Computed values

| compound | symmetry | system | method | volume [Å³ per atom] | expt. |
|---|---|---|---|---|---|
| Pt3S3TeSe2 | Cm | -1.6% biaxial strain in the (001) plane | GGA-PBEsol | 19.6 | - |
| W2VS4Te2 | #156 | - | r2SCAN+D3(BJ) | 20.5 | - |
| ordered Rb0.5K0.5ClF6 | #148 | -1% biaxial strain in the (11-20) plane | HSE | 15.4 | - |
| ordered NaBa0.5Sr0.5BO3 | #8 | -1% biaxial strain in the (100) plane | PET-OMAD-S (machine-learned potential) | 12.6 | - |
| ScTi2FeO6 | R3 | - | GGA-PBEsol | 10.5 | - |
| In3Bi3Se7S | #160 | +0.75% biaxial strain in the (11-20) plane | PET-MAD-S 1.6 (machine-learned potential) | 30.5 | - |
| GeS2 (germanium disulphide) | #122 | - | GGA-PBEsol | 23.5 | volume 22.88 Å³/atom (diffraction) |
| Ga3Se2S | #156 | - | PET-OMat-S+D3(BJ) (machine-learned potential) | 23.5 | - |